## SnPS3 (R-3)
DFT (LDA) results
remark: doubtful: differences from other cells or methods may come from unequal k-meshes, smearings or other settings
m_h* (harmonic average over directions): 0.641 m0

## β-Bi2Pd, (1 0 0)-oriented surface, slab thickness = 8.4 Å
DFT-PBE results
computed band-gap energy: 0.00 eV
measured: bulk Bi2Pd (β, I4/mmm): band gap = 0 eV (a metal, no gap)

## MgZn5O6 (P31m)
DFT-PBE results
transverse acoustic velocity v_T in polycrystalline form: 2.885 km/s
Debye temperature (elastic): 417.8 K

## Ba1 Bi1 Sr1 (I4/mmm, No. 139), (1 0 0)-oriented surface, slab thickness = 5.1 Å
DFT (LDA) results
ionization energy: 0.40 eV

## Ga2 Se1 Te1, 2D form
revPBE results
remark: doubtful
ionization energy: 5.31 eV

## germanium-IV, (1 1 0)-oriented surface, H-terminated 4.9 Å slab
PBEsol+D3(BJ) results
EA: 3.34 eV

## Ti5VC6 (C2/m), (010) surface, 9.0 Å film
DFT-PBE results
DOS near E_F (about ±0.2 eV): 0.427 states/eV per atom

## Al1 B1 N2, thin (11-20)-oriented layer, slab thickness of about 9 Å, surface indexed in the ordered cell
AM05 results
ionization energy: 5.07 eV

## Heusler Co2FeGe (Fm-3m, No. 225), (1 1 0)-oriented surface, slab thickness = 8.0 Å
revPBE results
DOS near E_F (about ±0.2 eV): 0.533 states/eV per atom
degree of spin polarisation around E_F: -19.99 %
largest local magnetic moment (spin contribution): 2.909 Bohr magnetons

## In1 Ni4 Sb1 (P-6m2, No. 187), (11-20)-oriented surface, slab thickness = 8.4 Å
DFT-PBE results
DOS near E_F (about ±0.2 eV): 0.706 states/eV per atom

## MoS2 (Cm)
GFN1-xTB (tight binding) results
remark: doubtful: it relaxed to a cell whose proportions differ from the given one's by over 8%
cell volume per atom: 17.8 A^3/atom
measured: MoS2 (R3m): volume = 17.61 Å³/atom (diffraction)

## gamma-HMnO2 (P2_1/c, No. 14), Cl_{O} (3-fold site), site fraction 1/16
DFT (LDA) results
remark: doubtful: it includes the strain energy of another functional's geometry
ΔE_sub: 3.63 eV